We ran r²SCAN on technetium(V) oxide (Tc₂O₅) (C2/c) and found that its max. atomic-sphere spin moment ms is 0.53 μB and its energy of the most stable non-altermagnetic spin configuration with respect to the most stable altermagnetic one is -4.4 meV per magnetic atom.
We ran r²SCAN on CeNiSn (P6₃/mmc) and found that its max. atomic-sphere spin moment ms is 0.89 μB and its energy of the most stable non-altermagnetic spin configuration with respect to the most stable altermagnetic one is -7.9 meV per magnetic atom.
When Ag₂ZnF₅ (Cmcm) is calculated with r²SCAN, the max. atomic-sphere spin moment ms is 0.30 μB and the energy of the most stable non-altermagnetic spin configuration with respect to the most stable altermagnetic one is -0.1 meV per magnetic atom.
We ran r²SCAN on Li₂NpTiS₄ (P2/m) and found that its max. atomic-sphere spin moment ms is 3.30 μB.
We ran r²SCAN on MgV₂Pt₉ (P4/mmm) and found that its max. atomic-sphere spin moment ms is 1.40 μB.
When YSc₅In₄ (P4/mmm) is calculated with r²SCAN, the max. atomic-sphere spin moment ms is 0.44 μB.
We ran r²SCAN on Ba₂MgIrO₆ (Fm-3m) and found that its max. atomic-sphere spin moment ms is 1.10 μB.
We ran r2SCAN+U on thallium cobalt trichloride (TlCoCl₃) (Pbca) and found that its max. atomic-sphere spin moment ms is 2.66 μB, its average spin splitting within 1 eV below the valence band maximum is 0.006 eV, its mean spin splitting ⟨ΔEs⟩ of the empty bands (lowest 1 eV) is 0.003 eV and its energy of the most stable non-altermagnetic spin configuration with respect to the most stable altermagnetic one is 0.1 meV per magnetic atom.
We ran r2SCAN+U on CaLaMnNbO₆ (Pc) and found that its max. atomic-sphere spin moment ms is 4.19 μB and its energy of the most stable non-altermagnetic spin configuration with respect to the most stable altermagnetic one is -2.7 meV per magnetic atom.
When LiCrPO4 (P21/m) is calculated with r2SCAN+U, the max. atomic-sphere spin moment ms is 3.11 μB and the energy of the most stable non-altermagnetic spin configuration with respect to the most stable altermagnetic one is -0.9 meV per magnetic atom.
We ran r²SCAN on chromium(III) nitride (CrN) (Pmmn) and found that its max. atomic-sphere spin moment ms is 1.83 μB and its energy of the most stable non-altermagnetic spin configuration with respect to the most stable altermagnetic one is -99 meV per magnetic atom. Experimentally, CrN (orthorhombic antiferromagnetic, Pnma) has an ordered moment of 2.36 μB (for Cr, neutron diffraction).
We ran r²SCAN on LaFeAs₂ (Pmma) and found that its max. atomic-sphere spin moment ms is 2.96 μB.